DFT results

According to r2SCAN+rVV10, Na3LuF6 (Cm, no. 8) has a formation energy of -3.51 eV per atom. At the r2SCAN+rVV10 level, K2RhC2 (P-3m1) shows a formation energy of 0.22 eV per atom. According to PBE, CoAlSi (F-43m, no. 216) has a formation energy of -0.41 eV per atom. According to PBEsol, TbScNb2O8 (C2, no. 5) has a formation energy of -3.17 eV per atom. According to r2SCAN, NaCu2Ge2 (I4/mmm) has a formation energy of -0.04 eV per atom. According to HSE06, Tl2CuNbSe4 (C2, no. 5) has a formation energy of -0.65 eV per atom. According to r2SCAN+rVV10, KLaSe3 (Pmmn, no. 59) has a formation energy of -1.66 eV per atom. According to r2SCAN, Dy2Sc2S5 (C2/m) has a formation energy of -2.27 eV per atom. According to r2SCAN, K5CdP (P-6m2, no. 187) has a formation energy of -0.18 eV per atom. At the r2SCAN level, L10-ordered MnIr shows a formation energy of -0.47 eV per atom. At the r2SCAN level, K2Na3TlO4 (Pnnm, no. 58) shows a formation energy of -1.32 eV per atom. According to PBEsol, SrAcIn (I4mm, no. 107) has a formation energy of -0.26 eV per atom. According to r2SCAN, LaGa2 (P6/mmm, no. 191) has a formation energy of -0.82 eV per atom. As measured, it has a formation enthalpy of -207.6 kJ/mol (298 K, direct synthesis calorimetry). According to r2SCAN+rVV10, HgPt2Te2 (R-3m, no. 166) has a formation energy of -0.20 eV per atom. According to r2SCAN+rVV10, half-Heusler TiPdSn (F-43m, no. 216) has a formation energy of -0.64 eV per atom. At the PBE level, ZrO2 (Pnma, no. 62) shows a formation energy of -3.40 eV per atom. When ZrO2 (phase not stated) is measured, the formation enthalpy is -3.804 eV/atom (298 K).